Computed values

formula & space group & case & method & remark & work function [eV] & experiment \\
\hline
Sn₂STe(11-20) surface & R-3m & 6.4 Å thick film & SCAN & - & 4.4 & - \\
GeIn₂Te₄ & R3m & 2D sheet, 2 ML & r2SCAN+rVV10 & doubtful & 5.3 & - \\
Pt3Au2Cu & C2/m & (100) surface, 8.6 Å film & BLYP & - & 4.9 & - \\
MoPt2-type VPt2 & Immm & (010) surface, 7.6 Å film & GGA-PBE & - & 4.8 & - \\
RuTi(110) surface & Pm-3m & 12.8 Å thick film & r²SCAN & - & 4.5 & - \\
FeRu₃(0001) surface & P6₃/mmc & 8.3 Å thick film & RPBE & doubtful & 4.7 & - \\
MoPt₂(001) surface & Immm & 12.5 Å thick film & GGA-PBE & - & 5.4 & - \\
Ni₃Al₄(001) surface & C2/m & 4.6 Å thick film & GGA-PBE & - & 4.3 & - \\
RuAs₄(010) surface & P2₁/c & 5.1 Å thick film & GGA-PBEsol & - & 4.6 & - \\
Sc3InN4 & R-3m & (11-20) surface, 4.8 Å film & WC & - & 3.4 & - \\
Ta₂VW₃(010) surface & Cmmm & 4.5 Å thick film & GGA-PBE & - & 4.8 & - \\
Ti₂BC(100) surface & P2₁/m & 13.1 Å thick film & LDA & - & 3.5 & - \\
CoNi₂Si₆(100) surface & I4/mmm & 5.7 Å thick film & r²SCAN & - & 5.1 & - \\
LuTaS₂Se₂ & Pm & 2D sheet, 2 ML & GGA-PBE & - & 5.7 & - \\
Bi3SbTe6 & - & neutral Bi-on-Te antisite (site 2 of 6) in a sheet, 20-atom cell & PBE+D3 & doubtful & 5.0 & - \\
ZnBi₂Se₄ & - & substitutional arsenic on the selenium site (As_Se) (next to 3 Zn) in a sheet, x_As = 25% & GGA-PBEsol & doubtful & 5.5 & - \\
ZrTa₂C₃(001) surface & Immm & 4.8 Å thick film & vdW-DF-cx & - & 4.2 & - \\
ScInN₂(010) surface & C2/m & 8.2 Å thick film & GGA-PBE & - & 4.2 & - \\
TaNbP2 & Cm & (010) surface, 5.0 Å film & GGA-PBE & - & 4.6 & - \\
tetragonal FeS & - & 2D sheet, 3 ML & PBE+rVV10L & doubtful & 4.9 & - \\
B1 HfC(110) surface & - & 9.8 Å thick film & GGA-PBE & - & 3.5 & HfC (Fm-3m): work function = 4.63 eV \\
TiMoSi₄(110) surface & F222 & 6.0 Å thick film & LDA & - & 4.5 & - \\
PtNiSi₂(010) surface & Pmc2₁ & 11.7 Å thick film & GGA-PBEsol & - & 4.6 & - \\
fcc Cu(110) surface & - & 5.1 Å thick film & GGA-PBE & - & 4.2 & work function = 4.48 eV (single crystal, (110) face, photoelectric yield) \\